Simulation summary

Crystal; Symmetry; Case; Functional; Remark; Result; lab value
karrooite (MgTi2O5); Cmcm; -; BLYP; -; average volume per atom 11.9 Å³/atom; volume 11.37 Å³/atom (diffraction)
Bi3O4Cl; C2/c; -; vdW-DF2; -; formation enthalpy -1.44 eV/atom; -
awaruite (FeNi₃); -; -; r²SCAN+D3; -; "isotropic modulus of rigidity 110 GPa; tensile modulus (isotropic) 282 GPa; aggregate Poisson's ratio 0.285; stiffness matrix element C11 307 GPa; stiffness matrix element C12 174 GPa; stiffness matrix element C13 174 GPa"; C11 246 GPa (298 K), C12 148 GPa (298 K)
tetragonal yttrium phosphate; -; -; r²SCAN+D4; without LO-TO splitting; highest phonon wavenumber at q = 0 (without LO–TO splitting) 1063 cm^-1; highest zone-centre phonon 1056 cm⁻¹ (295 K, micro-Raman)
cesium tin(IV) iodide; Fm-3m; r2SCAN+rVV10 optimized structure; LAK; -; theoretical minimum vertical gap between the valence and conduction bands 0.52 eV; -
HoPt₃; Pm-3m; -; RPBE; -; unit-cell edge length a 4.139 Å; a = 4.058 Å (diffraction)
B2 CoAl; Pm-3m; -; r²SCAN, Reuss's bound at 300 K; -; bulk modulus K 165 GPa; bulk modulus 162 GPa
Ba₂BiInSe₅; Cmc2₁; -; rVV10; -; theoretical energy gap 0.85 eV; band gap 1.4 eV
α-phosphorus sesquisulfide; -; r2SCAN+rVV10 optimized structure; diffusion Monte Carlo; -; cohesive energy 3.29 eV/atom; -
zirconium tin carbide MAX phase; -; -; MS2; -; "stiffness matrix element C33 242 GPa; stiffness matrix element C44 98.5 GPa; stiffness matrix element C66 88.2 GPa"; -
uranium diarsenide; P4/nmm; -; r²SCAN+rVV10; -; cohesive energy 4.92 eV/atom; -
orthorhombic Ag2SO4; Fddd; on the r2SCAN structure; RPA; -; cohesive energy 3.54 eV/atom; -
magnesium ferrite; Imma; -; HSEsol; in the model cell's axes, which needn't be the real crystal's; "stiffness matrix element C11 327 GPa; stiffness matrix element C12 114 GPa; stiffness matrix element C13 146 GPa; stiffness matrix element C33 286 GPa; stiffness matrix element C44 104 GPa; stiffness matrix element C66 66.4 GPa"; -
manganese bismuth telluride; R-3m; -; r²SCAN; -; theoretical minimum vertical gap between the valence and conduction bands 1.21 eV; band gap 0.17 eV (single crystal, 30 K, infrared interband onset)
antifluorite potassium selenide; -; -; HSEsol; -; theoretical energy gap 2.99 eV; -
uranium tetraboride; P4/mbm; -; r²SCAN+D3; -; formation enthalpy -0.56 eV/atom; formation enthalpy -245.6 kJ/mol (298 K)